At the DFT-r2SCAN level, the (101) surface plane of barium scandium arsenide (BaSc$_2$As$_2$) (space group I4/mmm, no. 139) (8.3 Å slab) shows a work function of 3.1 eV.
According to AM05, a film, in (110) orientation, of intermetallic WNi$_2$ (~11 Å thick ({111} of the parent cubic lattice)) has a work function of 4.8 eV.
At the DFT (LDA) level, Sb$_{\mathrm{Te}}$ in 2H-tungsten ditelluride (1 out of 16) (remark: doubtful: it includes the strain energy of another functional's geometry) shows a substitution energy of 1.1 eV.
At the DFT-r2SCAN level, Hg$_{\mathrm{Zn}}$ in intermetallic VMnRuZn (space group F$\bar{4}$3m, no. 216) (1 out of 8) (remark: doubtful) shows a substitution energy of 1.4 eV.
At the DFT-PBEsol level, neutral O$_{\mathrm{i}}$ in zirconium oxide (Zr$_2$O) (space group P$\bar{3}$m1, no. 164) (27-site supercell) shows a density of states within about 0.4 eV of the Fermi level of 0.403 states/eV per atom.
According to DFT-HSE06, neutral V$_{\mathrm{La}}$ in LaBrI$_2$ (space group P2$_1$/m, no. 11) (32 atoms per supercell, pure elements as reference) (remark: doubtful: it includes the strain energy of another functional's geometry) has a defect formation energy of 10.0 eV.
At the DFT-HSE06 level, Ta$_{\mathrm{Nb}}$ in intermetallic TiNb$_2$Sn (space group P4$_2$/mmc, no. 131) (1 out of 16) shows a density of states within about 0.4 eV of the Fermi level of 0.873 states/eV per atom.
According to DFT-r2SCAN, intermetallic TaAu$_2$ (space group Cmmm, no. 65) has a density of states within about 0.4 eV of the Fermi level of 0.333 states/eV per atom, a shear modulus (Hill average) of 66.66 GPa, a Young's modulus (Hill average) of 180.7 GPa, a Poisson's ratio (Hill average) of 0.355, a longitudinal speed of sound in a polycrystal of 3.998 km/s and a transverse speed of sound in a polycrystal of 1.894 km/s.
According to DFT (LDA), the (100) surface plane of intermetallic CoNi$_2$Zn (space group I4/mmm, no. 139) (7.1 Å slab) has a density of states within about 0.2 eV of the Fermi level of 1.413 states/eV per atom and a largest spin moment on one atom of 1.813 μB.
According to DFT-r2SCAN, the (010) surface plane of strontium lead selenide (SrPb$_4$Se$_5$) (space group Immm, no. 71) (12.2 Å slab) has a computed band gap of 1.5 eV.
According to PBEsol+DMFT, strontium ruthenium copper oxide (SrRuCuO$_5$) (space group C2/c, no. 15) has a largest lasting moment of a d shell in the paramagnet of 0.806 μB and a largest instantaneous moment of a d shell of 1.874 μB.
At the rev-vdW-DF2 level, indium gallium selenide (In$_5$GaSe$_6$) (space group Cm, no. 8) shows an energy of formation of -0.5 eV per atom.
At the DFT-r2SCAN level, the (11-20) surface of MgZn3S3Se (space group P3m1) (9.7 Å film) shows an electron affinity of 3.2 eV.
Experiment gives Fe5C2 (C2/c) a = 11.588, b = 4.579, c = 5.059 Å (powder diffraction, on the paper's own axes). According to DFT-PBEsol, Fe5C2 (space group C2/c) has a lattice constant a of 11.43 Å, a lattice constant b of 4.435 Å, a lattice constant c of 4.909 Å, a density of 8.163 g/cm³, a mean distance to the nearest neighbour of 1.936 Å and a β of the conventional cell of 97.47 °.
According to DFT-PBEsol, the (100) surface plane of rubidium lead oxide (Rb$_2$PbO$_3$) (space group Pnma, no. 62) (9.1 Å slab) has a surface energy of 1.0 J/m².
According to DFT-PBEsol, lanthanum aluminum selenide (LaAlSe$_2$) (space group Pmc2$_1$, no. 26) has a volume of 24 Å³ per atom.
At the DFT-r2SCAN level, the (10$\bar{1}$0) surface plane of intermetallic Pd$_2$NiAu (space group R$\bar{3}$m, no. 166) (5.6 Å slab) shows a surface energy of 1.6 J/m².
At the DFT-PBEsol level, the (101) surface plane of lanthanum nickel aluminum germanide (La$_2$NiAl$_4$Ge$_2$) (space group I4/mmm, no. 139) (12.4 Å slab) shows a work function of 3.5 eV.
At the DFT-PBEsol level, neutral V$_{\mathrm{Ca}}$ (8-fold site) in calcium carbonate-IIIb (40 atoms per supercell, pure elements as reference) (remark: doubtful: this method may have relaxed the cell to another structure than the given one) shows a defect formation energy of 9.7 eV.
According to r2SCAN+D3(BJ)-ATM, zirconium titanium gallium carbide (ZrTi$_5$Ga$_2$C$_2$) (space group Amm2, no. 38) has an energy of formation of -0.8 eV per atom.
According to EAM (force field), intermetallic Fe$_3$Co$_2$Pt$_4$Ni (space group Pmm2, no. 25) has a lowest optical phonon at the zone centre (negative if imaginary) of 29.75 cm⁻¹.
At the DFT-HSE06 level, the (110) surface plane of intermetallic HfAgCuIn (space group F$\bar{4}$3m, no. 216) (13.8 Å slab) (remark: doubtful: the cells may differ in a second way, such as a distortion that only some of them made, so their differences needn't come from the stated change) shows a work function of 4.2 eV.
At the DFT-HSE06 level, Bi$_2$Si$_2$O$_7$ (space group C2/m, no. 12) shows a computed smallest direct gap of 3.551 eV.
According to DFT-r2SCAN, intermetallic La$_3$Pt$_2$AuIn$_3$ (space group P$\bar{6}$2m, no. 189) has a volume of 24 Å³ per atom.